Calculated properties

We ran r2SCAN on a (001)-oriented C2V5 surface (space group C2/m) and found that its surface energy is 3.0 J/m².
When Cd5STe4 (space group I-4) (temperature: 300) is calculated with Boltzmann equation in PET-MAD, on a structure that the potential relaxed and DFT didn't, the mean lattice thermal conductivity at 300 K by the Boltzmann equation in a learned potential is 3.88 W/(m K), the lattice thermal conductivity in its best direction at 300 K by the Boltzmann equation in a learned potential is 4.09 W/(m K), the lattice thermal conductivity in its worst direction at 300 K by the Boltzmann equation in a learned potential is 3.45 W/(m K), the ratio of the best direction's lattice thermal conductivity to the worst's at 300 K by the Boltzmann equation in a learned potential is 1.19, the mean lattice thermal conductivity with one isotope of each element at 300 K by the Boltzmann equation in a learned potential is 3.91 W/(m K) and the mean width of the phonons, as a share of their frequency, at 300 K by the Boltzmann equation in a learned potential is 2.78 %.
When GeN2Ti4 (space group Cmcm) is calculated with r2SCAN, the volume is 12 Å³ per atom.
We ran Boltzmann equation in r²SCAN, with Cd's mass set to 65.4 on CdSeTeZn (space group R3m) (temperature: 300, mass of: Cd, mass: 65.4) and found that its share of the lattice thermal conductivity that is tunnelling between modes at 300 K by the Boltzmann equation in r2SCAN, with one element's mass changed is 1.00 %, its share of the heat-carrying phonons' scattering that is by four-phonon collisions at 300 K by the Boltzmann equation in r2SCAN, with one element's mass changed is 18.8 %, its free path beyond which half of the heat is carried at 300 K by the Boltzmann equation in r2SCAN, with one element's mass changed is 89.7 nm, its lattice thermal conductivity along a at 300 K by the Boltzmann equation in r2SCAN, with one element's mass changed is 8.68 W/(m K), its lattice thermal conductivity along b at 300 K by the Boltzmann equation in r2SCAN, with one element's mass changed is 8.68 W/(m K) and its lattice thermal conductivity along c at 300 K by the Boltzmann equation in r2SCAN, with one element's mass changed is 7.43 W/(m K).
We ran r2SCAN on Nb2O6Ti (space group P42nm) and found that its density is 5.36 g/cm³, its energy above competing phases is 27 meV/atom and its cohesive energy is 6.79 eV/atom.
When Fe7Co2 (space group P-3m1) is calculated with r2SCAN, the mean ε2 of the transitions between bands from 800 to 2500 nm is 27.2, the mean absorption of a small sphere in water from 700 to 1350 nm is 5.38 μm² per μm³ and the mean absorption of a small sphere in water from 400 to 700 nm is 14.5 μm² per μm³.
We ran r²SCAN+rVV10 on PbSc2Te4 (space group C2/m) and found that its energy of formation is -1.1 eV per atom.
We ran r2SCAN on gamma-Ni and found that its largest atomic moment is 0.82 μB, its magnetisation is 0.83 T, its size of the spin polarisation at Fermi level is 76 % and its lead of parallel spins over the best other order is 92 meV per magnetic atom. In the lab, Ni (Fm-3m) shows an ordered moment of 0.62 μB (for Ni, neutron scattering) and a saturation magnetisation of 0.6 T (polycrystal).
We ran r2SCAN on MgO4PtZn (space group P4122) and found that its shear modulus is 66 GPa and its Young's modulus is 176 GPa.
When Ba2S3 (space group I41md) is calculated with r²SCAN+U, the electronic permittivity is 4.90.
We ran a thermal average over PBEsol's bands (fitted to HSE06's, with spin-orbit coupling) on SiSe2 (space group P42/nmc) and found that its holes' conductivity mass on HSE06's bands is 0.814 mₑ.
When Hf3Pd5 (space group P4/mmm) is calculated with r²SCAN+rVV10, the net moment is 0.0 μB per atom.
When wurtzite MgSe (space group P63mc) is calculated with r2SCAN, the lattice thermal conductivity in its best direction at 300 K by the Boltzmann equation in r2SCAN is 27.47 W/(m K).
When CuPdS2 (space group Pmna) is calculated with r2SCAN, the density is 5.30 g/cm³, the energy above competing phases is 35 meV/atom, the cohesive energy is 3.82 eV/atom and the states at Fermi level is 0.29 per eV per atom.
When Ta2Te9 (space group P-1) is calculated with r²SCAN+rVV10, the density is 6.96 g/cm³ and the cohesive energy is 3.81 eV/atom.
We ran r2SCAN on DyAl2Ge2 (space group P-3m1) and found that its bulk modulus is 80 GPa.